Simulation summary

Compound  Space group  System  Functional  Volume [Å³/atom]  measured
Dy4FeZn4Ge6  Cmc21  -  GGA-PBE  19.9  -
cubic AlLaO<sub>3</sub>  Pm-3m  -1.5% uniaxial strain along [111]  PET-OMAD-S (machine-learned potential)  10.8  unstrained AlLaO3 (Pm-3m): volume = 11.08 Å³/atom (diffraction)
AlBN<sub>2</sub>  Cmm2  -  optB88-vdW  12.0  -
W<sub>3</sub>TaTi<sub>2</sub>  P3m1  +1.6% biaxial strain in the (0001) plane  EAM (force field)  17.3  -